[rVV10] 2H-TaS2 [P63/mmc], sheet, 3 layers: work function = 6.09 eV [experimental value: TaS2 (P63/mmc): work function = 5.6 eV]
[PBE] Cd₂CaAs₂ [P3̄m1]: atomic volume = 24.8 Å^3/atom [experimental value: volume = 23.99 Å³/atom (diffraction)]
[SCAN] ordered ScAl₀.₅Ga₀.₅O₃ [Cm] (remark: doubtful: it includes the strain energy of another functional's geometry): formation energy from the elements = -3.33 eV/atom
[PET-MAD-S 1.6 (machine-learned potential)] rock-salt PbSe, (110) face, 6.4 Å thick: surface energy = 0.60 J m-2
[r2SCAN] ordered Ge₀.₅Si₀.₅O₂ [Cmmm], (010) face, 9.2 Å thick: nearest-neighbor distance averaged over all atoms = 1.794 Å, slab thickness between the outermost nuclei = 8.408 Å, shortest nearest-neighbor distance = 1.695 Å
[WC] ZnSe [I4̄m2], neutral Znᵢ, +1.2% biaxial (001) strain, 32-atom supercell, Se-rich conditions (remark: doubtful: it includes the strain energy of another functional's geometry): formation energy E_f = 3.88 eV
[HSE06@PBE] SrH₄O₃ [Pmc2₁]: calculated Eg^dir = 6.279 eV
[r2SCAN+rVV10] ordered Hf₀.₅Zr₀.₅SiSe₀.₅S₀.₅ [P4mm]: atomic volume = 17.6 Å^3/atom